* Sr2SnPbSi (space group Pm), +2.4% biaxial strain in the (010) plane, other dimensions held: PBEsol (remark: without LO-TO splitting) highest zone-center phonon 265 cm-1
* CV2 (space group P-3m1, no. 164): GFN1-xTB (tight binding) (remark: without LO-TO splitting) highest zone-center phonon 424 cm-1
* LaAu2AgAl2 (space group P-3m1, no. 164): SevenNet-l3i5 (machine-learned potential) (remark: without LO-TO splitting) highest zone-center phonon 230 cm-1
* 4H-ZnS (space group P63mc, no. 186): PBEsol (remark: without LO-TO splitting) highest zone-center phonon 338 cm-1 [experiment: ZnS (F-43m): highest zone-centre phonon 278 cm⁻¹ (at 16 K, by Raman scattering)]
* HfTa2Nb3C6 (space group P4/mmm, no. 123): PBEsol (remark: without LO-TO splitting) highest zone-center phonon 643 cm-1
* In5Ga2P7 (space group I-4m2, no. 119): PBEsol (remark: without LO-TO splitting) highest zone-center phonon 348 cm-1
* BiSbTe2I2 (space group Pm, no. 6): r2SCAN+D3(BJ) (remark: without LO-TO splitting) highest zone-center phonon 169 cm-1
* TiN (space group Pm-3m, no. 221): PET-OMAD-S (machine-learned potential) (remark: without LO-TO splitting) highest zone-center phonon 465 cm-1
* Ba3Ag2Cd2As4 (space group P-3m1, no. 164), on the lattice of Ba3Au2Cd2As4: PBEsol (remark: without LO-TO splitting) highest zone-center phonon 177 cm-1
* TaAu (space group P4/nmm): EAM (force field) (remark: doubtful: it relaxed to a cell whose proportions differ from the given one's by over 8%; without LO-TO splitting) highest zone-center phonon 136 cm-1
* GaCl (space group C2/m, no. 12): rVV10 (remark: doubtful: it relaxed to a cell whose proportions differ from the given one's by over 8%; without LO-TO splitting) highest zone-center phonon 291 cm-1
* In3AlP4 (space group R3m): PET-MAD-S 1.6 (machine-learned potential) (remark: without LO-TO splitting) highest zone-center phonon 436 cm-1
* Zn3STe2 (space group Cmc21, no. 36): r²SCAN (remark: without LO-TO splitting) highest zone-center phonon 296 cm-1
* Cu3MoAs2 (space group P-4m2): HSE06 (remark: without LO-TO splitting) highest zone-center phonon 266 cm-1
* AuPO4 (space group C2/c, no. 15): PBEsol (remark: without LO-TO splitting) highest zone-center phonon 1059 cm-1
* In2Te5 (space group I4/m): HSE06 (remark: without LO-TO splitting) highest zone-center phonon 194 cm-1
* rock-salt GaTe: PET-MAD-S 1.6 (machine-learned potential) (remark: without LO-TO splitting) highest zone-center phonon 67 cm-1 [experiment: GaTe (monoclinic, C2/m): highest zone-centre phonon 283.8 cm⁻¹ (angle-resolved polarized Raman)]
* RbNaZnS2 (space group C2/c, no. 15), +1.8% shear strain between [010] and [100]: PBEsol (remark: without LO-TO splitting) highest zone-center phonon 326 cm-1
* Mg2IrSi2 (space group P4/mbm, no. 127): PET-OMAD-S (machine-learned potential) (remark: without LO-TO splitting) highest zone-center phonon 456 cm-1
* V5Ni (space group Cmmm, no. 65), at 4.5 GPa: MEAM (force field) (remark: without LO-TO splitting) highest zone-center phonon 343 cm-1
* Mg2HgI6 (space group C2/m, no. 12): r2SCAN+rVV10 (remark: without LO-TO splitting) highest zone-center phonon 239 cm-1
* Zn5STe4 (space group Imm2, no. 44): r²SCAN (remark: without LO-TO splitting) highest zone-center phonon 294 cm-1
* Ag2BiAsO6 (space group C2): r²SCAN (remark: without LO-TO splitting) highest zone-center phonon 639 cm-1
* Ag2CO3 (space group P21/m): PET-OMat-S+D3(BJ) (machine-learned potential) (remark: without LO-TO splitting) highest zone-center phonon 1482 cm-1